According to r²SCAN, Cr4B6O15 [P1] has a magnetic moment of 0.0 μB per atom.

According to PBE, tetragonal Pt5SnPb [#123] has a density of states within about 0.2 eV of the Fermi level of 0.280 states/eV per atom.

At the PBE level, bcc indium shows a density of states within about 0.2 eV of the Fermi level of 0.484 states/eV per atom, a mean Fermi velocity of 14.20 10⁵ m/s, an elastic constant C11 of 33.29 GPa, an elastic constant C12 of 33.88 GPa and an elastic constant C44 of 9.30 GPa.

At the r²SCAN level, rhombohedral ordered Sn1.5Ge1.5As4 [#166] (at 2 GPa) shows a density of states within about 0.4 eV of the Fermi level of 0.491 states/eV per atom.

At the GFN1-xTB (tight binding) level, bct tin [#139] shows an elastic constant C11 of 136.1 GPa, an elastic constant C12 of 169.6 GPa, an elastic constant C13 of 153.5 GPa, an elastic constant C33 of 269.6 GPa and an elastic constant C44 of 117.8 GPa.

According to PBEsol, ZnSe (zinc selenide) (-1% biaxial strain in the (001) plane) has a volume of 22 Å³ per atom. Measurements on unstrained ZnSe (F-43m) find a volume of 22.55 Å³/atom (diffraction).

At the PBEsol level, AlB2-type ScB2 [P6/mmm] (-1.5% uniaxial strain along [1-100]) shows a density of states within about 0.2 eV of the Fermi level of 0.308 states/eV per atom, a mean Fermi velocity of 6.091 10⁵ m/s, an energy relative to the unstrained cell of 3.869 meV/atom and a uniaxial stress, positive in tension of -7.794 GPa.

At the PBE level, gamma-silicon nitride [#227] (remark: doubtful: it includes the strain energy of another functional's geometry) shows an energy relative to the P31c structure of 144.6 meV/atom.

At the optB86b-vdW level, trigonal HfZrNbN3 [#164] (P-3m1 order with 0% unlike pairs) (remark: doubtful: it includes the strain energy of another functional's geometry) shows an energy relative to the P3m1 order of 18.59 meV/atom.

According to GW (G₀W₀@PBE), trigonal AlInGa2O6 [#164] has a computed smallest direct gap of 3.580 eV.

At the PET-OMAD-S+D3(BJ) (machine-learned potential) level, GaAlN2 [P3m1] (P3m1 order with 33% unlike pairs) shows a volume of 11 Å³ per atom.

According to PBE+D3(BJ), trigonal Ga2SSe2 [#156] (at 3 GPa) (remark: doubtful: the result may have an error that comes from the set-up or the analysis) has a mean distance from the Ga site to its first shell of neighbours of 2.512 Å.

At the PBEsol level, Al4PSbAs2 [I-4] (+2.4% biaxial strain in the (110) plane) shows a hole mass (harmonic mean over directions) of 0.221 m_e, an energy relative to the unstrained cell of 11.67 meV/atom and a mean in-plane stress, positive in tension of 3.258 GPa.

At the PET-OMAD-S (machine-learned potential) level, tetragonal RuNi [#123] shows a lowest optical phonon at the zone centre (negative if imaginary) of 196.2 cm⁻¹.

At the PBE level, trigonal In5GaP6 [#157] shows a lowest optical phonon at the zone centre (negative if imaginary) of 54.80 cm⁻¹.

According to PBE+D3(BJ), monoclinic CdAuP3 [#12] has a density of states at the Fermi level of 0.210 states/eV per atom.